1. CaZnGa3 in I4mm: r2SCAN V/N 19 Å^3/atom
2. Hf5GaSn3 in P63/mcm: r2SCAN V/N 21 Å^3/atom
3. BiNbO4 in Cmc21: r2SCAN V/N 14 Å^3/atom; vs expt.: BiNbO4 (P-1): volume = 13.55 Å³/atom (diffraction)
4. 211 MAX phase Zr₂AlC: r2SCAN V/N 17 Å^3/atom
5. Li₄OI₂ in No. 139: r2SCAN+rVV10 V/N 18 Å^3/atom
6. Sr₂ZnGe₂O₇ in No. 113: r2SCAN V/N 15 Å^3/atom; vs expt.: volume = 14.84 Å³/atom (diffraction)
7. BaSnTeO₆ in No. 149: r2SCAN V/N 16 Å^3/atom
8. trirutile-type lithium hexafluorotitanate: r2SCAN+rVV10 V/N 10 Å^3/atom; vs expt.: volume = 10.64 Å³/atom (diffraction)